{"compound": "L11 PtCu", "system": "+2% [0001] uniaxial strain", "method": "GGA-PBEsol", "volume [Å³ per atom]": 13.6}
{"compound": "W2MoO9", "space_group": "Cmmm, #65", "system": "ε_biax = -0.75% in the (001) plane", "method": "r2SCAN meta-GGA", "volume [Å³ per atom]": 14.8}
{"compound": "RbAg7Co2O6", "space_group": "C2/m, #12", "method": "PBE+U", "volume [Å³ per atom]": 16.2}
{"compound": "Cd5HgS2Se4", "space_group": "P3m1, #156", "system": "ε_biax = +1.6% in the (0001) plane", "method": "PET-OMAD-S (machine-learned potential)", "volume [Å³ per atom]": 27.6}
{"compound": "Ag", "experimental value": "volume 17.05 Å³/atom (293 K, diffraction)", "method": "DFT-LDA", "volume [Å³ per atom]": 16.0}
{"compound": "PtPdSi2", "space_group": "Pmn21, #31", "system": "under 12 GPa pressure", "method": "GGA-PBE", "volume [Å³ per atom]": 14.3}
{"compound": "ZrSiO4", "space_group": "Ima2", "experimental value": "ZrSiO4 (I41/amd): volume 10.94 Å³/atom (diffraction)", "method": "GGA-PBEsol", "volume [Å³ per atom]": 25.4}
{"compound": "HgPbSTe", "space_group": "P4/mmm, #123", "system": "under 1.5 GPa pressure", "method": "GGA-PBE", "volume [Å³ per atom]": 27.8}
{"compound": "Hf2ZrTiO8", "space_group": "P-42m", "system": "+1.2% biaxial strain in the (001) plane", "method": "MACE-MPA-0 (machine-learned potential)", "volume [Å³ per atom]": 11.2}
{"compound": "wurtzite CdS", "system": "+3% [11-20] uniaxial strain", "experimental value": "unstrained CdS (P63mc): volume 25.12 Å³/atom (diffraction)", "method": "AM05", "volume [Å³ per atom]": 25.3}
{"compound": "La2YLuO6", "space_group": "P3m1, #156", "system": "+1% [11-20] uniaxial strain", "method": "GGA-PBE", "volume [Å³ per atom]": 14.9}
{"compound": "CuCd", "space_group": "Pm-3m, #221", "method": "PET-OMat-S (machine-learned potential)", "volume [Å³ per atom]": 16.3}
{"compound": "t-Te", "experimental value": "volume 33.99 Å³/atom (diffraction)", "method": "r2SCAN meta-GGA", "volume [Å³ per atom]": 35.9}
{"compound": "ordered Ta0.5Nb0.5P", "space_group": "P3m1, #156", "method": "r2SCAN meta-GGA", "volume [Å³ per atom]": 16.1}
{"compound": "CdZn3S4", "space_group": "P-43m", "method": "r²SCAN+D3(BJ)", "volume [Å³ per atom]": 20.6}
{"compound": "AuScSe2", "space_group": "P3m1", "method": "GGA-PBE", "remark": "doubtful: it relaxed to a cell whose proportions differ from the given one's by over 8%", "volume [Å³ per atom]": 28.1}
{"compound": "GeSb2Te4", "space_group": "R3m, #160", "method": "DFT-LDA", "volume [Å³ per atom]": 29.9}
{"compound": "HfZrTi4N6", "space_group": "C2/m, #12", "system": "+2.4% [001] uniaxial strain", "method": "GGA-PBEsol", "volume [Å³ per atom]": 10.2}
{"compound": "ZrTa5C6", "space_group": "P-3m1, #164", "system": "ε_biax = -1% in the (0001) plane", "method": "GGA-PBE", "volume [Å³ per atom]": 11.3}
{"compound": "AlBiO4", "space_group": "P3121", "method": "GGA-PBEsol", "volume [Å³ per atom]": 15.3}
{"compound": "ordered MgSe0.25Te0.75", "space_group": "P3m1, #156", "system": "ε_biax = +0.75% in the (0001) plane", "method": "GGA-PBE", "volume [Å³ per atom]": 32.8}
{"compound": "In5AlN6", "space_group": "Cm, #8", "system": "under 5 GPa pressure", "method": "GGA-PBEsol", "volume [Å³ per atom]": 14.1}
{"compound": "ordered Si0.5Ge0.5", "space_group": "C2/m, #12", "system": "ε_biax = +1.5% in the (100) plane", "method": "PET-OMat-S (machine-learned potential)", "volume [Å³ per atom]": 22.5}
{"compound": "TiMo3S4Se4", "space_group": "Pmm2, #25", "system": "ε_biax = +1% in the (010) plane", "method": "DFT-LDA", "volume [Å³ per atom]": 18.7}